CaRhZn2 (space group Cmcm) / PBEsol / volume: 18 Å³/atom
CoNiAs (space group F-43m) / PBEsol / volume: 13 Å³/atom
UCo (space group I213) / r2SCAN / volume: 15 Å³/atom; vs measured: volume 16.05 Å³/atom (diffraction)
Cu2Co8Ni (space group C2/m) / PET-OMat-S (machine-learned potential) / volume: 11 Å³/atom